First-principles data

LAK gives HfPdCuSi2 (space group I-4m2) a volume of 15 Å³/atom.
HSE predicts that Ti2WPt (space group Fm-3m, No. 225) has a volume of 15 Å³/atom.
GGA-PBEsol predicts that InB4Sb5 (space group Imm2, No. 44) has a volume of 20 Å³/atom.
r²SCAN predicts that MgZnO2 (space group Cmmm) (+1.5% biaxial strain in the (001) plane) has a volume of 13 Å³/atom.
LDA predicts that MnRh2Ga (space group Fm-3m, No. 225) has a volume of 13 Å³/atom.
HSE gives MgCd2BiClI2 (space group Pm) a volume of 40 Å³/atom.
GGA-PBEsol gives HfTaC2 (space group P4/mmm) a volume of 12 Å³/atom.
HSE12 gives Co3ZnAl2 (space group P4/mmm) a volume of 11 Å³/atom.
vdW-DF predicts that SrCa2LaNi (space group P4/mmm, No. 123) has a volume of 36 Å³/atom.
r²SCAN predicts that GaAl2N3 (space group Imm2, No. 44) (+1.5% axial strain in the [001] direction) has a volume of 11 Å³/atom.
r²SCAN gives TiMnMo (space group Imma, No. 74) (remark: doubtful) a volume of 15 Å³/atom.
EAM (force field) predicts that TiPd7 (space group I4/mmm) (+1.2% biaxial strain in the (100) plane) has a volume of 15 Å³/atom.
GGA-PBEsol gives Mg5S2Se3 (space group Imm2) a volume of 25 Å³/atom.
HISS+SOC predicts that YHfNi4Ga2 (space group P-6m2, No. 187) has a volume of 15 Å³/atom.
LDA predicts that ZrAgGa2 (space group P4/mmm, No. 123) has a volume of 17 Å³/atom.
r²SCAN predicts that Ga5N3PAs (space group Imm2) has a volume of 15 Å³/atom.
r²SCAN predicts that KRhS2 (space group P-3m1, No. 164) has a volume of 20 Å³/atom.
WC predicts that Ti2MoGa (space group P4/mmm, No. 123) has a volume of 16 Å³/atom.
HSE predicts that In4N3Sb (space group Pmm2, No. 25) has a volume of 19 Å³/atom.
HSE gives ordered ZnSe0.5Te0.5 (space group R3m, No. 160) a volume of 26 Å³/atom.
r²SCAN predicts that Cu2Sb-type manganese aluminum germanide (under biaxial strain of +2% in the (110) plane) has a volume of 15 Å³/atom. As measured, unstrained MnAlGe (P4/nmm) has a volume of 15.15 Å³/atom (diffraction).
MS-PBEl gives AlSnO3 (space group P-31m) a volume of 14 Å³/atom.
r²SCAN+rVV10 gives TaNb2Sb3 (space group Imm2, No. 44) a volume of 21 Å³/atom.
optPBE-vdW gives MgMnO3 ilmenite (remark: not the ground state) a volume of 10 Å³/atom.